DFT results

Task: estimate the SevenNet-0 (machine-learned potential) result for trigonal ordered Sc0.5Ga0.5N in P3m1 (in the unit cell of ScInN2).
Answer: stiffness matrix element C44 51.20 GPa

Q: What does PET-OMat-S (machine-learned potential) give for tetragonal BaHfAu4Al4 in P4mm?
A: The stiffness matrix element C44 is 22.21 GPa, the Poisson's ratio (Hill) is 0.381, the speed of sound (longitudinal, polycrystalline) is 3.345 km/s, the transverse sound velocity v_t of the polycrystalline aggregate is 1.467 km/s and the elastic Debye temperature θ_D is 179.8 K.

Task: estimate the Tersoff (force field) result for rhombohedral GeSi13 in R3m.
Answer: stiffness matrix element C44 46.12 GPa, Poisson's ratio (Hill) 0.269, empirically predicted hardness H_V 7.909 GPa, speed of sound (longitudinal, polycrystalline) 8.036 km/s, transverse sound velocity v_t of the polycrystalline aggregate 4.515 km/s and elastic Debye temperature θ_D 549.1 K

Task: estimate the PW91 result for trigonal In2AlPSb2 in P3m1 (remark: doubtful).
Answer: stiffness matrix element C44 22.80 GPa, Poisson's ratio (Hill) 0.278, empirically predicted hardness H_V 3.645 GPa, speed of sound (longitudinal, polycrystalline) 4.088 km/s, transverse sound velocity v_t of the polycrystalline aggregate 2.267 km/s and elastic Debye temperature θ_D 238.6 K

Q: What does MACE-MPA-0 (machine-learned potential) give for LaScB2Te6 in R-3 (remark: doubtful: it relaxed to a cell whose proportions differ from the given one's by over 8%)?
A: The stiffness matrix element C44 is 11.81 GPa, the Poisson's ratio (Hill) is 0.301, the speed of sound (longitudinal, polycrystalline) is 2.826 km/s, the transverse sound velocity v_t of the polycrystalline aggregate is 1.506 km/s and the elastic Debye temperature θ_D is 156.4 K.

Q: What does DFT (PBE) give for fcc Ir in Fm-3m?
A: The stiffness matrix element C44 is 260.0 GPa, the Poisson's ratio (Hill) is 0.235, the speed of sound (longitudinal, polycrystalline) is 5.420 km/s, the transverse sound velocity v_t of the polycrystalline aggregate is 3.189 km/s and the elastic Debye temperature θ_D is 431.9 K.
In experiments on it, the C44 is 270 GPa (0 K), the Poisson's ratio is 0.26, the longitudinal speed of sound is 5.38 km/s (298 K), the transverse speed of sound is 3042 m/s (polycrystal, 293 K) and the Debye temperature is 420 K (calorimetric, fit of specific heat).

Task: estimate the SevenNet-l3i5+D3(BJ) (machine-learned potential) result for trigonal In2AlSb3 in P3m1.
Answer: stiffness matrix element C44 11.32 GPa, Poisson's ratio (Hill) 0.365, empirically predicted hardness H_V 1.991 GPa, speed of sound (longitudinal, polycrystalline) 3.443 km/s, transverse sound velocity v_t of the polycrystalline aggregate 1.589 km/s and elastic Debye temperature θ_D 166.2 K

Task: estimate the r2SCAN+rVV10 result for Ga3NP2 in P3m1.
Answer: stiffness matrix element C44 53.66 GPa, Poisson's ratio (Hill) 0.263, empirically predicted hardness H_V 8.955 GPa, speed of sound (longitudinal, polycrystalline) 6.318 km/s, transverse sound velocity v_t of the polycrystalline aggregate 3.582 km/s and elastic Debye temperature θ_D 460.5 K